When B1 CeN is calculated with GGA-PBEsol, the ΔE<sub>f</sub> is -1.55 eV atom⁻¹. Experiment gives it a formation enthalpy of -78.2 kcal/mol (298 K).
We ran r2SCAN+D4 on CO2 (P-3m1) and found that its computed electronic band gap is 7.23 eV.
We ran DD-r2SCANH with spin-orbit coupling on Br2 Yb1 (Pnma) and found that its DD-r²SCANH direct–fundamental gap difference E<sub>g</sub>,dir − E<sub>g</sub> is 0.00 eV.
We ran r2SCAN+U on Fe1 Li1 Ni2 O4 (P2/m) and found that its atomic volume is 9.0 A^3/atom.
When Mn2 S3 V1 (P6<sub>3</sub>/mcm) is calculated with r2SCAN+rVV10, the D<sub>calc</sub> is 4.32 g cm⁻³, the formation energy with respect to competing phases is 11 meV atom⁻¹ and the crystal binding energy relative to isolated atoms is 4.68 eV atom⁻¹.
When SrSiO3 (Pm-3m) (no spin) is calculated with GGA-PBE, the compression modulus is 201 GPa. As measured, SrSiO3 (Pm-3m) has a bulk modulus of 211 GPa (diamond-anvil cell P-V data).
When Au4 Yb1 (I4/m) is calculated with GGA-PBE, the D<sub>calc</sub> is 16.27 g cm⁻³, the formation energy with respect to competing phases is 9 meV atom⁻¹, the crystal binding energy relative to isolated atoms is 3.27 eV atom⁻¹ and the DOS at E<sub>F</sub> is 0.73 per eV per atom.
When CoMoO(PO4) (C2/c) (transition: Néel) is calculated with r2SCAN+U fit to orders, Monte Carlo, the Néel temperature T<sub>N</sub> from a fit to the energies of magnetic orderings is 134 K.
When F6 Rb1 Ta1 (P4<sub>2</sub>/mcm) is calculated with G₀W₀@r2SCAN (with r2SCAN's spin-orbit coupling added), the minimum vertical band gap from one-shot GW with spin-orbit coupling is 11.23 eV and the computed offset of the smallest direct gap above the band gap in G0W0 with SOC is 0.00 eV.
We ran r²SCAN on ZrNi4Si2 (P42/mnm) and found that its D<sub>calc</sub> is 7.27 g cm⁻³, its formation energy with respect to competing phases is 45 meV atom⁻¹, its crystal binding energy relative to isolated atoms is 5.47 eV atom⁻¹ and its DOS at E<sub>F</sub> is 0.70 per eV per atom.
We ran r²SCAN on C2 Ca1 O5 (R-3c) and found that its magnetic moment is 0.00 μB/atom.
We ran r2SCAN+rVV10 on Rb5I3BrCl (R3m) and found that its magnetic moment is 0.00 μB/atom.